Within GGA-PBEsol, Si2GeSn [P3m1] (+2.4% biaxial strain in the (11-20) plane, other dimensions held) is found to have a calculated Eg of 0.00 eV. TiSiC2 [R3m] (+2% uniaxial strain along [0001]) was studied in HSE, where its calculated Eg equals 1.94 eV. GaAl2As2P [Cm] (+3.6% uniaxial strain along [100]) was studied in r2SCAN+D3(BJ), where its calculated Eg equals 1.49 eV. Within LAK, PbGe3 [P-6m2] is found to have a calculated Eg of 0.00 eV. BaGa2Si2O8 [P-3] was studied in GGA-PBEsol, where its calculated Eg equals 4.23 eV. Ti2TaMoSi4 [Pmm2] was studied in r2SCAN+rVV10, where its calculated Eg equals 0.00 eV. Sc2GaAlO6 [P-6m2] was studied in GGA-PBEsol, where its calculated Eg equals 3.19 eV. Within PBE+D3(BJ), MoReS2Te2 [P3m1] (+1.5% biaxial strain in the (0001) plane) is found to have a calculated Eg of 0.00 eV. Within GGA-PBEsol, CdZnO2 [R3m] (at 2 GPa) is found to have a calculated Eg of 0.00 eV. In2GaAlN4 [P3m1] (at 6 GPa) was studied in HSE06@PBE, where its calculated Eg equals 1.71 eV. In the lab, ScNbO4 (P2/c) shows an optical gap of 4.8 eV (from a fit with excitons, not a Tauc plot, at room temperature, by diffuse reflectance, on a powder). ScNbO4 [P-4m2] (at 3 GPa) was studied in GGA-PBE, where its calculated Eg equals 1.89 eV. When WO3 (P21/c) is measured, the band gap is 2.7 eV (indirect). tetragonal tungstic oxide [P4/nmm] was studied in HSE06@PBE, where its calculated Eg equals 2.20 eV. Experiment gives Pt0.5Ni0.5 (alloy, disordered fcc, Fm-3m) a band gap of 0 eV (a metal, no gap). Within AM05, L10 NiPt is found to have a calculated Eg of 0.00 eV. Within HSE06@PBE, LaYTa2O8 [P2] is found to have a calculated Eg of 5.86 eV. Within HSE, Zr2Br3Cl5 [P1] (+2% biaxial strain in the (001) plane, other dimensions held) is found to have a calculated Eg of 4.28 eV. Within HSE06@PBE, Cs3RbClI3 [R-3m] is found to have a calculated Eg of 4.71 eV. InGa2AlAs4 [P-4m2] was studied in GW (G0W0@PBE), where its calculated Eg equals 1.13 eV. CaSrHf2O6 [P4/mmm] was studied in LAK, where its calculated Eg equals 4.55 eV. Within DFT-LDA, Ag6GeCrS8 [Pm] (+2% biaxial strain in the (010) plane, other dimensions held) is found to have a calculated Eg of 0.16 eV. When CdS (phase not stated) is measured, the band gap is 2.4 eV (direct, bulk). Within DFT-LDA, CdS [P63mc] is found to have a calculated Eg of 0.86 eV. InAl4P5 [R3m] was studied in HSE, where its calculated Eg equals 1.83 eV. HfZr3CN3 [Amm2] was studied in r²SCAN, where its calculated Eg equals 0.00 eV. Within GGA-PBEsol, BaMg2Sb2 [P-3m1] is found to have a calculated Eg of 0.82 eV. Sn2Si3Ge5 [Imm2] was studied in DFT-LDA, where its calculated Eg equals 0.29 eV. Within GGA-PBE, W2MoO9 [Cmmm] (at 5 GPa) is found to have a calculated Eg of 0.30 eV. Within HSE06@PBE, Mg3Zn3SSe5 [Cm] (+2.25% biaxial strain in the (001) plane, other dimensions held) is found to have a calculated Eg of 2.45 eV. Ga2AlInO6 [Cm] was studied in B3LYP, where its calculated Eg equals 4.19 eV. Within GGA-PBE, ScTaC2 [R-3m] is found to have a calculated Eg of 0.00 eV. CaHfNi2C2 [P-4m2] was studied in r²SCAN, where its calculated Eg equals 0.00 eV. A two-dimensional structure of HgSnCl4 was studied in WC, where its calculated Eg equals 1.84 eV. Fe2BSb [P21] (+0.75% biaxial strain in the (001) plane) was studied in GGA-PBE, where its calculated Eg equals 0.00 eV. Within RPBE, Ge4WPbO8 [P2/m] (on the lattice of Ge4WSnO8) is found to have a calculated Eg of 0.00 eV.